DFT results

Task: estimate the HSE06 result for CsRbAl2S4 [C2].
Answer: theoretical direct gap Eg,dir 4.444 eV

Task: estimate the rev-vdW-DF2 result for delta-AuSn (uniaxially strained by -0.5% along [0001]) (remark: without LO-TO splitting).
Answer: ω_max(Γ) 157 cm-1

Task: estimate the LDA result for YPd2Al [P63/mmc] (at 6 GPa).
Answer: theoretical electronic band gap 0.00 eV

Q: What does rVV10 give for Ru₄CoNi₅ [No. 10] (remark: doubtful: it includes the strain energy of another functional's geometry)?
A: The formation energy per atom is 0.17 eV per atom.

Q: What does PBEsol+D3(BJ)+U give for MgZnO₂ [No. 65]?
A: The V/N is 11.8 Å³ per atom.

When unstrained AuSn2 (Pbca) is measured, the volume is 23.72 Å³/atom (diffraction).
Q: What does rev-vdW-DF2 give for AuSn₂ [No. 58] (ε_biax = +1.5% in the (010) plane)?
A: The V/N is 26.0 Å³ per atom.

Task: estimate the MACE-MPA-0 (machine-learned potential) result for Ca2ZnO3 [Immm].
Answer: bulk modulus K 117 GPa

Q: What does HLE17 give for TiIrRuGe [No. 119]?
A: The near-Fermi-level density of states (DOS, window half-width ≈ 0.2 eV) is 0.325 states/eV per atom and the avg. Fermi velocity vF is 5.561 10⁵ m/s.